DFT results

trigonal ordered Mg0.5Zn0.5MoN2 in P-3m1, #164, uniaxial strain ∥ [0001]: -2.4%
functional: HSE06
calculated minimum direct energy gap: 2.477 eV

orthorhombic SiO2 in P2_12_12_1, #19, (010) biaxial strain, ε = +1%
functional: HSE06
calculated minimum direct energy gap: 7.483 eV
expt.: unstrained SiO2 (P42/mnm): optical gap = 8.75 eV (single crystal, 290 K, optical absorption threshold)